First-principles data

* hexagonal SnNbS<sub>2</sub> (P6<sub>3</sub>/mmc, hexagonal): r2SCAN meta-GGA atomic volume 21 Å³ per atom [expt.: volume 20.78 Å³/atom (diffraction)]
* 1T'-tantalum ditelluride (C2/m, monoclinic), spin polarisation off: r²SCAN+rVV10 density 9.04 g/cm^3, cohesion energy 4.88 eV atom⁻¹, N(E<sub>F</sub>) 0.342 per eV per atom [expt.: TaTe2 (C2/m): density 9.4 g/cm³]
* orthorhombic Tl<sub>2</sub>PbSnS<sub>4</sub> (P2<sub>1</sub>2<sub>1</sub>2, orthorhombic): r²SCAN+rVV10 density 6.62 g/cm^3, decomposition energy ΔE<sub>d</sub> (compound minus competing phases) 19 meV/atom, cohesion energy 3.48 eV atom⁻¹
* orthorhombic K<sub>2</sub>RhTe<sub>2</sub> (Immm, orthorhombic): r2SCAN meta-GGA formation enthalpy -0.8 eV atom⁻¹
* orthorhombic Li<sub>2</sub>Ti<sub>3</sub>O<sub>6</sub> (Cmc2<sub>1</sub>, orthorhombic): r²SCAN+U atomic volume 10 Å³ per atom
* LiSrVO4 (P63): r²SCAN+rVV10 theoretical smallest valence-to-conduction band separation at the same k-point 4.30 eV
* tetragonal Cs<sub>2</sub>Cd<sub>6</sub>O<sub>7</sub> (P4<sub>2</sub>/mnm, tetragonal): r2SCAN meta-GGA net magnetization 0.0 μB per atom
* hexagonal Dy<sub>2</sub>Mg<sub>2</sub>AuGe<sub>3</sub> (P6<sub>3</sub>/mmc, hexagonal): r2SCAN meta-GGA atomic volume 22 Å³ per atom
* orthorhombic CsZnIrF<sub>6</sub> (Imma, orthorhombic): HSE06 hybrid DFT theoretical E<sub>g</sub> 3.8 eV
* triclinic Nb<sub>2</sub>F<sub>9</sub> (P1, triclinic): r2SCAN meta-GGA density 3.80 g/cm^3, cohesion energy 5.12 eV atom⁻¹
* orthorhombic lanthanum manganite: r²SCAN+U formation enthalpy -3.0 eV atom⁻¹ [expt.: formation enthalpy -1425 kJ/mol, or -2.954 eV/atom (298.15 K, experimental standard enthalpy)]
* tetragonal AgPb<sub>4</sub>O<sub>4</sub>Cl (P4/n, tetragonal): HSE06 hybrid DFT theoretical E<sub>g</sub> 3.0 eV
* monoclinic lithium niobate (LiNbO<sub>3</sub>) (C2/c, monoclinic): DFT (PBE) net magnetization 0.0 μB per atom
* cubic Mn<sub>2</sub>HfAl (Fm-3m, cubic): r2SCAN meta-GGA maximum magnetic moment on an individual atom 3.16 Bohr magnetons, μ_0M_s 1.01 T, spin polarization ratio at the Fermi energy (absolute value) 39 %, min(E<sub>non</sub>-FM) − E<sub>FM</sub> 33.9 meV per magnetic atom
* hexagonal ScMn<sub>6</sub>Sn<sub>6</sub> (P6/mmm, hexagonal): r2SCAN meta-GGA atomic volume 19 Å³ per atom
* monoclinic MgCdPN<sub>3</sub> (Cc, monoclinic): HSEsol formation enthalpy -0.7 eV atom⁻¹
* hexagonal Cr<sub>3</sub>Co<sub>3</sub>GaAs<sub>2</sub> (P-62m, hexagonal): DFT (PBE) atomic volume 13 Å³ per atom
* rhombohedral Ag<sub>3</sub>TeO<sub>3</sub> (R-3, rhombohedral): HSE06 hybrid DFT theoretical E<sub>g</sub> 3.2 eV
* trigonal hafnium oxide (HfO<sub>2</sub>) (P-3m1, trigonal): HSE06 hybrid DFT theoretical smallest valence-to-conduction band separation at the same k-point 6.53 eV [expt.: HfO2 (phase not stated): smallest direct gap 5.9 eV]
* CrAsO3 (Pnma): r²SCAN+U density 5.50 g/cm^3
* rock-salt LaTe (Fm-3m): vdW-DF3-opt2 net magnetization 0.0 μB per atom
* tetragonal CoHf<sub>2</sub>N<sub>2</sub> (I4/mmm, tetragonal): r2SCAN meta-GGA net magnetization 0.2 μB per atom
* WCoGe (Pnma): r2SCAN meta-GGA atomic volume 13 Å³ per atom
* BaPtO3 (No. 194): DFT (PBE) theoretical smallest valence-to-conduction band separation at the same k-point 1.91 eV
* triclinic Ag<sub>17</sub>Te<sub>2</sub> (P-1, triclinic): r²SCAN+rVV10 formation enthalpy 0.0 eV atom⁻¹
* monoclinic SrSnSiO<sub>5</sub> (C2/c, monoclinic): PBEsol, Reuss's bound at 300 K Reuss lower bound on the bulk modulus at T = 300 K from GGA-PBEsol 112 GPa
* monoclinic NaLi<sub>3</sub>Ba (Cm, monoclinic): r2SCAN meta-GGA density 1.77 g/cm^3, cohesion energy 1.54 eV atom⁻¹, N(E<sub>F</sub>) 0.733 per eV per atom
* rhombohedral silver thioantimonite (Ag<sub>3</sub>SbS<sub>3</sub>) (R3, rhombohedral): r²SCAN+rVV10 density 5.14 g/cm^3, decomposition energy ΔE<sub>d</sub> (compound minus competing phases) 117 meV/atom, cohesion energy 3.17 eV atom⁻¹ [expt.: Ag3SbS3 (pyrargyrite, R3c): density 5.76 g/cm³ (natural mineral, specific gravity)]
* WNiB (Pnma): r2SCAN meta-GGA atomic volume 10 Å³ per atom
* monoclinic indium monosulfide (InS) (C2/m, monoclinic): DFT (PBE) theoretical E<sub>g</sub> 1.3 eV [expt.: InS (Pnnm): band gap 1.9 eV (single crystal, 300 K, optical measurements)]
* Li7PO2 (Cm): a learned potential, on a structure that the potential relaxed and DFT didn't volume after relaxation with a machine-learning interatomic potential instead of DFT 11.22 Å³ per atom, energy of formation ΔE<sub>f</sub> from a machine-learned interatomic potential at the geometry optimized with that potential rather than DFT -1.508 eV atom⁻¹, MLP-predicted formation energy with respect to competing phases for a structure relaxed by the MLP only, without DFT 71 meV/atom
* rhombohedral GdBrF (R3m, rhombohedral): r²SCAN+rVV10 density 6.44 g/cm^3, decomposition energy ΔE<sub>d</sub> (compound minus competing phases) 227 meV/atom, cohesion energy 4.96 eV atom⁻¹